According to DFT-r2SCAN, Li₃VO₄ (space group No. 62) has an atomic volume of 10.7 Å³ per atom. As measured, Li3VO4 (Pmn21) has a volume of 10.65 Å³/atom (diffraction). At the PET-MAD-S 1.6 (machine-learned potential) level, Ga₂AlPAs₂ (space group No. 119) shows an atomic volume of 22.0 Å³ per atom. According to DFT-PBEsol, Ba₂LaNbO₆ (space group No. 12) (-2.4% (010) biaxial strain) has an atomic volume of 15.4 Å³ per atom. In the lab, unstrained Ba2LaNbO6 (C2/m) shows a volume of 16.10 Å³/atom (diffraction). According to PET-OMAD-S (machine-learned potential), HfTa₄C₅ (space group No. 166) has an atomic volume of 11.2 Å³ per atom. At the PET-OMat-S (machine-learned potential) level, Fe₄GeSi₃ (space group No. 146) (+3% (0001) biaxial strain) shows an atomic volume of 11.9 Å³ per atom. At the SCC-DFTB (tight binding) level, bcc Ag shows an atomic volume of 19.3 Å³ per atom. As measured, Ag (Fm-3m) has a volume of 17.06 Å³/atom (diffraction). According to PET-OMAD-S (machine-learned potential), WS₃ (space group No. 221) has an atomic volume of 25.0 Å³ per atom. At the DFT-r2SCAN level, rutile MgF₂ shows an atomic volume of 10.8 Å³ per atom. Experiment gives MgF2 (P42/mnm) a volume of 10.73 Å³/atom (diffraction).